Within r2SCAN meta-GGA, cubic PtAg<sub>3</sub> (Pm-3m) is found to have a net spin moment of 0.00 Bohr magnetons per atom. Within r2SCAN meta-GGA, hexagonal TaAu<sub>2</sub> (P6/mmm) is found to have a net spin moment of 0.00 Bohr magnetons per atom. Within HSEsol, Cu2MnI4 (I-42m) is found to have a net spin moment of 0.00 Bohr magnetons per atom. gamma-MoC (P-6m2) was studied in r2SCAN meta-GGA, where its net spin moment equals 0.00 Bohr magnetons per atom. Within r2SCAN+rVV10, tetragonal AgMg<sub>2</sub>GaSe<sub>4</sub> (I-42m) is found to have a net spin moment of 0.00 Bohr magnetons per atom. Within r2SCAN meta-GGA, orthorhombic Sc<sub>3</sub>RuSi<sub>3</sub> (Pnma) is found to have a net spin moment of 0.00 Bohr magnetons per atom. Within r2SCAN meta-GGA, La2Ni7 (R-3m) (remark: the magnetic order is undecided) is found to have a net spin moment of 0.15 Bohr magnetons per atom. As measured, La2Ni7 (P63/mmc) has a saturation moment per atom of 0.08556 μB (in a saturating field, 4.2 K, magnetisation extrapolated from high field). Within r2SCANh, tetragonal Na<sub>2</sub>PdH<sub>4</sub> (I4/mmm) is found to have a net spin moment of 0.00 Bohr magnetons per atom. Within r2SCAN meta-GGA, tetragonal Mn<sub>2</sub>ZnGa (P4/mmm) is found to have a net spin moment of 0.00 Bohr magnetons per atom. Within r2SCAN meta-GGA, tetragonal ScTi<sub>2</sub>Al<sub>5</sub> (I4/mmm) is found to have a net spin moment of 0.00 Bohr magnetons per atom. monoclinic Pt<sub>2</sub>SnSb<sub>3</sub> (P2<sub>1</sub>) was studied in r2SCAN meta-GGA, where its net spin moment equals 0.00 Bohr magnetons per atom. tetragonal Fe<sub>3</sub>Co<sub>4</sub>Ga (P4/mmm) was studied in r2SCAN meta-GGA, where its net spin moment equals 1.87 Bohr magnetons per atom. hexagonal Zr<sub>2</sub>Mn<sub>3</sub>Ni (P6<sub>3</sub>/mmc) was studied in r2SCAN meta-GGA, where its net spin moment equals 1.30 Bohr magnetons per atom. half-Heusler ZrPdGe was studied in HSE06 hybrid DFT, where its net spin moment equals 0.00 Bohr magnetons per atom. Within r2SCAN meta-GGA, tetragonal Sr<sub>2</sub>Cu<sub>2</sub>CoO<sub>2</sub>S<sub>2</sub> (I4/mmm) is found to have a net spin moment of 0.00 Bohr magnetons per atom. monoclinic NiTeO<sub>4</sub> (P2<sub>1</sub>/c) was studied in r2SCAN+U, where its net spin moment equals 0.00 Bohr magnetons per atom. Within r2SCAN meta-GGA, cubic MgCuP (F-43m) is found to have a net spin moment of 0.00 Bohr magnetons per atom. Mg2Rh (I4/mmm) was studied in optB86b-vdW, where its net spin moment equals 0.00 Bohr magnetons per atom. tetragonal TaCo<sub>4</sub>Be<sub>3</sub> (P4/mmm) was studied in r2SCAN meta-GGA, where its net spin moment equals 0.00 Bohr magnetons per atom. magnesite (MgCO<sub>3</sub>) was studied in r2SCAN meta-GGA, where its net spin moment equals 0.00 Bohr magnetons per atom. β-SnSe was studied in r2SCAN+rVV10, where its net spin moment equals 0.00 Bohr magnetons per atom. Within r2SCAN meta-GGA, Tc2FeB2 (P4/mbm) is found to have a net spin moment of 0.00 Bohr magnetons per atom. orthorhombic SbF<sub>3</sub> (Ama2) was studied in r2SCAN+rVV10, where its net spin moment equals 0.00 Bohr magnetons per atom. Within DFT (PBEsol), tetragonal MnFe<sub>2</sub>Co<sub>3</sub> (P4/mmm) is found to have a net spin moment of 2.26 Bohr magnetons per atom. trigonal BaAg<sub>2</sub>Se<sub>2</sub> (P-3m1) was studied in r2SCAN+rVV10, where its net spin moment equals 0.00 Bohr magnetons per atom. Within r2SCAN meta-GGA, tetragonal Co<sub>5</sub>Sn<sub>7</sub> (I4mm) is found to have a net spin moment of 0.00 Bohr magnetons per atom. Within r2SCAN meta-GGA, tetragonal ordered Mg<sub>0.5</sub>Zn<sub>0.5</sub>SiAs<sub>2</sub> (I-4) is found to have a net spin moment of 0.00 Bohr magnetons per atom. tetragonal Zr<sub>3</sub>Te<sub>2</sub> (I4/mmm) was studied in r2SCAN meta-GGA, where its net spin moment equals 0.00 Bohr magnetons per atom. brucite Mg(OH)<sub>2</sub> was studied in rev-vdW-DF2, where its net spin moment equals 0.00 Bohr magnetons per atom. Within LAK, chalcopyrite ZnSiP<sub>2</sub> is found to have a net spin moment of 0.00 Bohr magnetons per atom. trigonal Mg<sub>2</sub>CdO<sub>3</sub> (P-3m1) was studied in r2SCAN meta-GGA, where its net spin moment equals 0.00 Bohr magnetons per atom. Rh2O3 (R-3c) was studied in r2SCAN meta-GGA, where its net spin moment equals 0.00 Bohr magnetons per atom.